Experimentally, CdF2 (Fm-3m) has a volume of 13.03 Å³/atom (diffraction). Calculations on fluorite CdF2 (space group Fm-3m) with PBEsol yield an average volume per atom of 13 Å^3/atom.
Calculations on rhombohedral YScIn₂N₄ (space group R3̄m, No. 166) (+1.6% [0001] uniaxial strain) with DD-r2SCANH yield a theoretical energy gap of 3.1 eV.
Experimentally, BP (F-43m) has a formation enthalpy of -27.6 kcal/mol (cubic, 298 K). Calculations on zinc blende boron phosphide with MS2 yield a formation energy of -0.5 eV atom⁻¹.
Calculations on TlGeI3 (space group R-3) with HSE06 yield a formation energy of -0.6 eV atom⁻¹.
With PBEsol, we obtain for trigonal KLiPdCl₆ (space group P312, No. 149) (-0.8% biaxial strain parallel to (112̄0)) (remark: without LO-TO splitting) a highest-frequency Γ mode without LO–TO splitting of 351 cm⁻¹.
With r²SCAN, we obtain for TaAl2 (space group Cmcm) a resistivity ρ at 300 K of 14 μΩ-cm.
With HLE17, we obtain for In2PbBr2I2 (space group C2/m) (+2.4% biaxial strain in the (100) plane) a theoretical Eg (direct) of 2.385 eV.
Calculations on tetragonal SrAgSeCl (space group P4/nmm, No. 129) with LDA (remark: doubtful) yield a mean high-frequency relative permittivity of 6.707 and a n∞ (orientational average) of 2.590.
Calculations on LuRuSn (space group P4/nmm) with r²SCAN yield a ρph(300 K) in the ab plane of 27.79 μΩ-cm, a c-axis ρe-ph at 300 K of 50.16 μΩ-cm, a dimensionless electron–phonon coupling λel-ph of 0.346 and an average distance an electron travels between collisions at 300 K of 5.914 nm.
Calculations on trigonal In₂CH₂ (space group P3̄m1, No. 164) with r²SCAN yield a mass per unit volume of 4.650 g/cm3, an average distance from each atom to its closest neighbor of 1.849 Å, a cell parameter a of 3.526 Å, a length of lattice vector c of 8.079 Å and an average H-site bond length (7 nearest neighbors) of 3.060 Å.
Calculations on alpha-oxygen (O) (at a pressure of 6 GPa) with HSE06+D3 (remark: without LO-TO splitting) yield a highest-frequency Γ mode without LO–TO splitting of 1756 cm⁻¹.
Calculations on orthorhombic LaPt (space group Cmcm, No. 63) with PET-OMat-S (machine-learned potential) yield an average volume per atom of 26 Å^3/atom.
When unstrained NbS (P-6m2) is measured, the volume is 15.55 Å³/atom (diffraction). With SevenNet-0 (machine-learned potential), we obtain for NbS (space group P-6m2) (-1% biaxial strain in the (10-10) plane) an average volume per atom of 16 Å^3/atom.
With HSE06+D3(BJ), we obtain for hexagonal BiHAt₂ (space group P6₃/mmc, No. 194) a theoretical energy gap of 1.2 eV.
In experiments on HfGeO4 (I41/a) at ambient pressure, the volume is 10.34 Å³/atom (diffraction). With r²SCAN, we obtain for orthorhombic HfGeO₄ (hafnium germanate) (space group Cmmm, No. 65) (at a pressure of 10 GPa) an average volume per atom of 10 Å^3/atom.
Calculations on tetragonal Ag₂Ni₃Zn (space group P4/mmm, No. 123) with r2SCAN+rVV10 yield a formation energy of 0.1 eV atom⁻¹.